formula & symmetry & system & theory & remark & result & measured \\
\hline
IrIn₆ & P4/mmm, #123 & -1% biaxial strain in the (001) plane & mBEEF & - & electronic density of states near the Fermi level (within about 0.2 eV) 0.466 states/eV per atom & - \\
CaLaPtCu & P3m1 & - & r²SCAN & - & (ρλ)_ab 27.83 10⁻¹⁶ Ω m²; ρ0λ along c 16.08 10⁻¹⁶ Ω m² & - \\
Al₅N₃O₃ & Pmm2, #25 & - & r2SCAN+D3(BJ) & - & average volume per atom 11.2 Å3/atom & - \\
Ti2NbV3N6 & R3 & - & PET-OMat-S (machine-learned potential) & - & compression modulus 280 GPa & - \\
NaLi₃Sr₂O₄ & Cm, #8 & - & GGA-PBEsol & doubtful & directionally averaged hole effective mass (harmonic mean) 1.664 m_e & - \\
K2NiF4-type Ca₂SiO₄ & - & +1% biaxial strain in the (100) plane & PBE0 & - & average volume per atom 10.7 Å3/atom & unstrained Ca2SiO4 (P21/c): volume 12.36 Å³/atom (diffraction) \\
CaSn₂S₃ & I4/mmm, #139 & - & GGA-PBEsol & - & lowest zone-center optical phonon frequency (negative if imaginary) 54.60 cm⁻¹ & - \\
Ag₂S & P2₁2₁2₁, #19 & - & r²SCAN & - & average volume per atom 18.3 Å3/atom & Ag2S (P21/c): volume 18.90 Å³/atom (diffraction) \\
Ti₄CuAl₃ & P4/mmm, #123 & - & HSE & doubtful: it includes the strain energy of another functional's geometry & formation energy per atom -0.34 eV atom⁻¹ & - \\
rock salt TiC & - & +0.75% uniaxial strain along [001] & MEAM (force field) & - & lowest zone-center optical phonon frequency (negative if imaginary) 680.4 cm⁻¹ & - \\
PtSi₃C₃Sn & Pm, #6 & - & rSCAN & - & theoretical electronic band gap 0.00 eV & - \\
YPdZn4 & R3m & - & GGA-PBEsol & without LO-TO splitting & highest Γ-point phonon frequency 278 cm⁻¹ & - \\
SrPdCu₂ & R3̄m, #166 & on the lattice of SrAgCu2 & r²SCAN & - & bulk resistivity at room temperature 8.9 μΩ·cm & - \\
Hf₃SSe₄Te & P3m1, #156 & +0.5% uniaxial strain along [11-20] & rVV10 & - & electronic density of states near the Fermi level (within about 0.2 eV) 0.203 states/eV per atom; E_strain 0.163 meV/atom; longitudinal stress in uniaxial tension (+) or compression (−) 0.479 GPa & - \\
NbPdAl & P6₃/mmc, #194 & - & HSE & - & formation energy per atom -0.58 eV atom⁻¹ & - \\
InYO2 & R-3m & - & LDA & - & average volume per atom 16.2 Å3/atom & - \\